LAK gives rocksalt CsCl (Fm-3m, cubic) (at a pressure of 4 GPa) (remark: without LO-TO splitting) an ω_max(Γ) of 156 cm⁻¹. Experimentally, CsCl (Pm-3m) has a highest zone-centre phonon of 101 cm⁻¹ (film, far-infrared transmission).

PET-OMat-S (machine-learned potential) gives BaAl4 (I4/mmm) (remark: without LO-TO splitting) an ω_max(Γ) of 312 cm⁻¹.

PBE gives ordered Si0.5Ge0.5 (R-3m, rhombohedral) (biaxially strained by -2% in the (0001) plane) (remark: without LO-TO splitting) an ω_max(Γ) of 491 cm⁻¹. In the lab, Si0.5Ge0.5 (diamond-type random alloy, Fd-3m) shows a highest zone-centre phonon of 490 cm⁻¹ (film, 300 K, Raman scattering).

LDA gives ordered AlTe0.5Se0.5 (R3m, rhombohedral) (remark: without LO-TO splitting) an ω_max(Γ) of 446 cm⁻¹.